First-principles data

- rhombohedral ordered Sr2PI0.5Br0.5 (space group #166): HSE06 calculated VBM–CBM gap 2.2 eV
- triclinic CaCoC (space group #2): HSE06 calculated VBM–CBM gap 0.0 eV
- orthorhombic Y2Zn3In (space group #69): r2SCAN calculated VBM–CBM gap 0.0 eV
- cubic YMg2Al (space group #216): r2SCAN calculated VBM–CBM gap 0.0 eV
- rhombohedral nickel disulfide (space group #166): HSE06 calculated VBM–CBM gap 0.6 eV [measured: NiS2 (cubic pyrite, Pa-3): band gap = 0.3 eV (300 K, optical studies)]
- rhombohedral ordered K0.5Li0.5HgI3 (space group #148): r2SCAN+rVV10 calculated VBM–CBM gap 2.5 eV
- Ba2MnZrSe5 (space group Cmc21): HSE06 calculated VBM–CBM gap 1.3 eV
- monoclinic K4BeF6 (space group #9): r2SCAN calculated VBM–CBM gap 6.7 eV